Calculated properties

Within an optimally tuned hybrid with spin-orbit coupling, vacancy-ordered double perovskite TiRb₂I₆ is found to have a theoretical E_gap of 2.54 eV.

Within r²SCAN, Co₇Ge (P6̄m2) is found to have a theoretical E_gap of 0.00 eV.

Rh₄FeLa (Cmmm) was studied in PBE, where its theoretical E_gap equals 0.00 eV.

hexagonal antiperovskite Ba₃SbN (P6₃/mmc) was studied in HSE06, where its theoretical E_gap equals 1.48 eV.

Within HSE06, K3Ag3P2 (R-3m) is found to have a theoretical E_gap of 1.92 eV.

Within HSE06, TiCaF₆ (R3̄) is found to have a theoretical E_gap of 7.12 eV.

Within r2SCAN+U, CrBa₂O₃ (Immm) is found to have a theoretical E_gap of 1.22 eV.

Within HSE06, BaCaMgTe3 (Cmcm) is found to have a theoretical E_gap of 2.24 eV.

Within DD-r2SCANH with spin-orbit coupling, AlRb₃F₆ (Fm3̄m) is found to have a theoretical E_gap of 12.34 eV.

Within HSE06, o-Cu₅CsS₃ is found to have a theoretical E_gap of 1.18 eV. As measured, it has a band gap of 1.41 eV (UV-vis diffuse reflectance).

Within PBE, CrMnKCl₆ (P312) is found to have a theoretical E_gap of 1.31 eV.

Within r²SCAN, KSbN₂ (R3̄m) is found to have a theoretical E_gap of 2.04 eV.

Within HSE06, BaO (R3m) is found to have a theoretical E_gap of 3.71 eV. In the lab, BaO (Fm-3m) shows a band gap of 4.2 eV (single crystal).

Within r²SCAN, Y2Ni17 (R-3m) is found to have a theoretical E_gap of 0.00 eV.

CaBiO2I (I4mm) was studied in G0W0 with spin-orbit coupling, where its theoretical E_gap equals 3.23 eV.

Within r2SCAN+rVV10, He₂NiO₂ (R3̄m) is found to have a theoretical E_gap of 1.84 eV.

Within HSE06, ZnBaS₂ (P3m1) is found to have a theoretical E_gap of 2.47 eV.

Within HSE06, Y₂Ca₂S₅ (Amm2) is found to have a theoretical E_gap of 1.39 eV.

MgAl2SiAs4 (Cmc21) was studied in HSE06, where its theoretical E_gap equals 1.39 eV.

Gd2Mg2Ru (I4/mmm) was studied in r²SCAN, where its theoretical E_gap equals 0.00 eV.

Cs₂Xe₆S (Fm3̄m) was studied in r²SCAN, where its theoretical E_gap equals 0.00 eV.

CuScLi₂As₂ (P3m1) was studied in HSE06, where its theoretical E_gap equals 0.14 eV.

wurtzite MnO was studied in r2SCANh, where its theoretical E_gap equals 1.60 eV. In the lab, MnO (manganosite, Fm-3m) shows a band gap of 3.6 eV.

CrLiK₂F₆ (P4/mmm) was studied in r2SCAN+U, where its theoretical E_gap equals 3.27 eV.